Within MACE-MPA-0+D3(BJ) (machine-learned potential), Ga₂In₆Se₅Te₃ (Pm, #6) (+2% biaxial strain in the (001) plane) is found to have an elastic strain energy of 5.196 meV/atom and a ⟨σ∥⟩ (tension positive) of 1.314 GPa.

GePd₂SiTi₂ (Pmn2₁, #31) was studied in GGA-PBE, where its calculated bandgap energy equals 0.00 eV.

Measurements on Al3C3Sc (P63/mmc) find a volume of 11.68 Å³/atom (diffraction). Al₃C₃Sc (P6₃/mmc, #194) was studied in PET-OMat-S (machine-learned potential), where its atomic volume equals 11.7 Å³/atom.

AlAsInP (Pmm2, #25) was studied in PET-MAD-S 1.6 (machine-learned potential), where its enthalpy of formation equals -0.51 eV per atom.